Simulation summary

We ran r2SCAN+rVV10 on rock-salt RbBr (Fm-3m) and found that its enthalpy of formation is -1.98 eV/atom. Measurements on RbBr (Fm-3m) find a formation enthalpy of -389 kJ/mol, or -2.02 eV/atom (298 K). We ran DFT-PBEsol on LiZr3P4 (I4/mmm) and found that its magnetic moment per atom is 0.00 μB/atom. When NaCl-type SnAs is calculated with DFT (r2SCAN), the electron-phonon resistivity at 300 K is 9.4 μΩ cm. As measured, it has a resistivity of 50 μΩ cm (298 K). We ran DFT (r2SCAN) on Zr(TeO3)2 (P21) and found that its atomic volume is 16.4 Å³/atom. When Yb2SnGe2 (P4/mbm) is calculated with DFT (r2SCAN), the unscreened plasma frequency ωp from the r²SCAN functional is 2.82 eV, the electrical resistivity of a square nanowire 8 nm wide at 300 K (r2SCAN) is 59.0 μΩ cm, the Ziman resistivity ρe-ph at T = 77 K (r²SCAN) is 8.42 μΩ cm, the r2SCAN relative temperature coefficient of the electron-phonon resistivity, d(ln ρ)/dT, at 300 K is 0.346 % per K, the Drude momentum relaxation time at T = 300 K calculated with r²SCAN is 14.9 fs and the electrical resistivity anisotropy ratio (max/min) is 1.27. We ran DFT (r2SCAN) on Cs2Na2BeP2 (R-3m) and found that its atomic volume is 32.8 Å³/atom. When NaAg2HS2 (P3m1) is calculated with DFT (r2SCAN), the magnetic moment per atom is 0.00 μB/atom. When GaSn8Ge (I-4) is calculated with DFT (r2SCAN), the enthalpy of formation is 0.16 eV/atom. When Tl2PbS2 (P-3m1) is calculated with optB86b-vdW, the atomic volume is 29.1 Å³/atom. We ran DFT (r2SCAN) on HgHfF6 (I4/m) and found that its density is 5.39 g/cm3, its energy above the lowest-energy combination of other phases is 50 meV atom⁻¹ and its atomisation energy per atom is 4.61 eV/atom. When Sr2ScAsO6 (P-3m1) is calculated with DFT (r2SCAN), the magnetic moment per atom is 0.00 μB/atom. We ran r2SCAN+rVV10 on TiPtSb (F-43m) and found that its largest atom-resolved magnetic moment is 0.85 μB, its Js is 0.19 T, its unsigned degree of spin polarisation at EF is 98 % and its lowest energy among non-FM spin configurations, referenced to FM is 43 meV per magnetic atom. When K4H3(OH) (Amm2) is calculated with hybrid DFT (HSE06), the computed band gap Eg is 4.34 eV. When beta-GaO(OH) (Pmn21) is calculated with DFT (r2SCAN), the dh is 8.4 pC/N, the minimum principal piezoelectric strain coefficient for a field along the polar axis is -3.6 pC/N, the maximum shear piezoelectric coefficient is 9.7 pC/N and the max. thickness-shear k² is 7.4 %. When RbAlTiO4 (Cm) is calculated with GW (G0W0@r2SCAN), the computed band gap Eg is 6.98 eV. When KSCN (Ima2) is calculated with at 0 K, r2SCAN, the maximum clamped Pockels coefficient r^S is 4.23 pm/V, the highest clamped EO figure of merit n³r is 19.5 pm/V and the clamped n³r/ε in the optimal direction (ε parallel to the applied field) is 3.32 pm/V. We ran r2SCAN+D4 on ScPS4 (P4/nbm) and found that its density is 2.70 g/cm3 and its energy above the lowest-energy combination of other phases is 169 meV atom⁻¹. We ran DFT (r2SCAN) on In2Se3 (C2/m) and found that its enthalpy of formation is -0.67 eV/atom. When In2Se3 (phase not stated) is measured, the formation enthalpy is -82.2 kcal/mol, or -0.713 eV/atom (298 K, combustion calorimetry). When cubic perovskite CsPbF3 is calculated with DFT (r2SCAN), the atomic volume is 22.6 Å³/atom. In the lab, it shows a volume of 22.12 Å³/atom (diffraction). We ran r2SCAN+rVV10 on fluorite-type NbH2 (Fm-3m) and found that its magnetic moment per atom is 0.00 μB/atom. We ran r2SCAN+rVV10 on Sr2CdAs2 (Cmc2_1) and found that its density is 5.10 g/cm3, its energy above the lowest-energy combination of other phases is -73 meV atom⁻¹ and its atomisation energy per atom is 3.42 eV/atom. When BiPtTe (P3m1) is calculated with r2SCAN+rVV10, the magnetic moment per atom is 0.00 μB/atom. We ran DFT (r2SCAN) on Ba3Lu4(PO4)6 (P2_1) and found that its density is 5.16 g/cm3, its energy above the lowest-energy combination of other phases is 42 meV atom⁻¹ and its atomisation energy per atom is 6.21 eV/atom. We ran DFT (r2SCAN) on La2MgSi3O10 (P-1) and found that its static relative permittivity is 16.4.